Calculated properties

- half-Heusler RuVSb: r2SCAN+SOC longitudinal speed of sound in a polycrystal 5.430 km/s, transverse speed of sound in a polycrystal 2.532 km/s, elastic Debye temperature 323.5 K
- HfTa3Si4 (Pmm2): DFT-PBEsol density 10.80 g/cm³, mean distance to the nearest neighbour 2.666 Å, lattice constant a 3.218 Å, lattice constant b 8.130 Å, lattice constant c 4.901 Å, mean distance from the Hf site to its 10 nearest neighbours 2.806 Å
- Mn$_{3}$MgLi$_{2}$O$_{8}$ (R$\bar{3}$m, #166), -1.2% axial strain in the [0001] direction: DFT-PBEsol lattice constant a 5.717 Å, lattice constant c 14.33 Å, density 4.065 g/cm³, mean distance to the nearest neighbour 1.907 Å, shortest distance from Mn to its first shell of neighbours 1.887 Å, longest distance from Mn to its first shell of neighbours 1.937 Å
- ReWSe$_{4}$ (P$\bar{6}$m2, #187), under an applied pressure of 2 GPa: PBE+D3(BJ) volume 18.9 Å³ per atom
- CoIrCl6, sheet: DFT (LDA) electron affinity 5.29 eV
- CaLa2S4 (I-42d): DFT-PBEsol static dielectric constant 19.9
- Zn$_{2}$HfBa (P4/mmm, #123), -2% axial strain in the [110] direction: SevenNet-l3i5 (machine-learned potential) (remark: doubtful: it relaxed to a cell whose proportions differ from the given one's by over 8%) lowest optical phonon at the zone centre (negative if imaginary) 61.31 cm⁻¹
- trigonal AgAuB2C2 (P-3m1), -3% (0001) biaxial strain: r2SCAN+rVV10 density of states within about 0.2 eV of the Fermi level 0.226 states/eV per atom
- MnIn$_{6}$Si$_{2}$O$_{9}$ (Fm$\bar{3}$m, #225): PBE+U volume 14.7 Å³ per atom
- chalcopyrite InAgSe$_{2}$ (I$\bar{4}$2d, #122): PET-MAD-S 1.6 (machine-learned potential) volume 28.0 Å³ per atom [experiment: volume = 27.27 Å³/atom (diffraction)]
- Hf2TiSe6 (P-3m1): PBE+D3(BJ) lowest optical phonon at the zone centre (negative if imaginary) 21.60 cm⁻¹
- Cu$_{2}$RbKO$_{3}$ (R$\bar{3}$m, #166): DFT-PBE elastic constant C33 21.11 GPa, elastic constant C44 1.62 GPa
- V$_{2}$MgO$_{4}$ (Cmcm, #63): DFT-PBEsol calculated band gap 0.00 eV
- LiAgTa2O6 (R32): MACE-MPA-0 (machine-learned potential) volume 11.8 Å³ per atom
- Bi2O2Se (I4/mmm), -2.4% uniaxial strain along [001]: PBEsol+D3(BJ) (remark: without LO-TO splitting) highest zone-center phonon frequency 467 cm⁻¹
- SmB5P (P4mm): DFT-PBE volume 11.6 Å³ per atom